Simulation summary

Crystal, Space group, System, Method, Volume [Å³/atom], measured
GeSn4, R-3m, -1.2% uniaxial strain along [010], SevenNet-l3i5 (machine-learned potential), 33.3, -
AlGaO3, R3c, +1.6% strain applied along the [0001] axis, PBEsol, 9.2, -
Pt2ZnAg, P4/mmm, -3% biaxial strain in the (001) plane, PBE, 15.4, -
FeCoPd, P3m1, -1% uniaxial strain along [0001], MACE-MPA-0 (machine-learned potential), 13.0, -
BaCaHfO6Zr, I-4, -0.5% (100) biaxial strain, r2SCAN, 13.7, -
CoRu, Pmm2, -, PBEsol, 11.8, -
C2Fe5Ho2Si, P4/mbm, -, PBE, 11.5, -
cristobalite-type GeO2, P4_12_12, -, LDA, 13.7, GeO2 (P42/mnm): volume = 9.21 Å³/atom (diffraction)